Simulation summary

According to r2SCAN, the (1 3 2̄) Au₄Zn surface in C2/m, no. 12 has a surface energy per unit area of 0.84 J m-2.
At the r2SCAN level, Zr19TiSb12N3Te in P312 shows a density of 7.65 g/cc, an atomization energy per atom of 5.44 eV per atom and an electronic density of states at the Fermi level N(EF) of 0.397 per eV per atom.
According to HSE06, HfSn₂O₆ in Pmmm, no. 47 has a calculated smallest direct gap of 3.27 eV and a calculated band gap including spin-orbit coupling of 3.27 eV.
At the r2SCAN+rVV10 level, CsNbWO₅F₂ in P2₁, no. 4 shows a shear modulus G of 32 GPa and a Young's modulus of 78 GPa.
According to r2SCAN, BeGeN₂ in Pmc2₁, no. 26 has a formation energy per atom of -0.77 eV per atom.
According to learned potential, on a structure that it relaxed and DFT didn't, the (1 0 2̄) AgBiMnTeO₆ surface in P2₁, no. 4 (slab: large) has a CO adsorption energy E_ads by machine-learned force field (MLFF-optimised geometry, not re-optimised with DFT) of -0.36 eV.
According to r2SCAN, the (001) surface of TiMoSb in I4/mmm (remark: on (001), O next to Ti, H to Sb) has a r2SCAN activation energy for H₂O dissociation from the gas phase of 0.37 eV, a r2SCAN activation energy for dissociation of adsorbed H₂O of 1.19 eV, an energy of the H₂O dissociation transition state with the r2SCAN functional of 0.37 eV and a DFT-r2SCAN energy of side-by-side H₂O dissociation products of -0.08 eV.
According to r2SCAN+rVV10, MgCd₂Se₃ in Cmc2₁, no. 36 has a formation energy per atom of -0.97 eV per atom.
At the r2SCAN level, Zn5Ga10Ge5As4P16 in I-4 shows a density of 4.41 g/cc, an energy relative to competing phases of 5 meV atom⁻¹ and an atomization energy per atom of 3.41 eV per atom.
At the HSE06 level, Y₂Mo₃O₁₂ in R3̄c, no. 167 shows a calculated E_gap of 5.47 eV. Experiment gives Y2Mo3O12 (phase not stated) an optical gap of 4.1 eV (undoped, sol-gel sample, absorbs water, optical absorption).
At the r2SCAN level, Mo₂N in I4₁/amd, no. 141 shows a V/N of 12.0 A^3/atom. In experiments on it, the volume is 11.76 Å³/atom (diffraction).
At the a learned potential, on slabs that it relaxed and DFT didn't level, KLa₄In₂N₃ in R3̄m, no. 166 shows a weighted surface energy ⟨γ⟩ from the Wulff construction (slabs optimised with an ML potential, not with DFT) of 0.51 J m-2, a Wulff area fraction of the main facet family from slabs relaxed with a machine-learning potential but not with DFT of 46 %, a flatness of the equilibrium crystal shape from slabs relaxed with a machine-learning potential rather than DFT of 1.87, an equilibrium crystal shape (ECS) elongation from MLFF-relaxed slabs without DFT relaxation of 1 and a sphericity Ψ of the Wulff construction from slabs optimized with a machine-learned interatomic potential and not with DFT of 0.84.
According to r2SCAN, BeAl₂O₄ in P3̄m1, no. 164 has a density of 3.68 g/cc, an energy relative to competing phases of 61 meV atom⁻¹ and an atomization energy per atom of 6.36 eV per atom. When BeAl2O4 (chrysoberyl, Pnma) is measured, the density is 3.7 g/cm³ (mineral specific gravity).
At the r2SCAN level, TaW₃Ir₄Pt₄ in Amm2, no. 38 shows an incompressibility of 326 GPa.
At the derived from HSE06, and from the study of self-trapping (r2SCAN, with the carrier's self-interaction removed), with any spin-orbit correction level, K₂(NO₂)(NO₃) in P2₁/m, no. 11 shows a calculated conduction band minimum relative to the small hole polaron level, with any spin-orbit correction to Eg of 1.44 eV.
According to r2SCAN, ordered Mg₀.₅Zn₀.₅O in Fd3̄m, no. 227 has a density of 5.32 g/cc, an energy relative to competing phases of 49 meV atom⁻¹ and an atomization energy per atom of 4.46 eV per atom.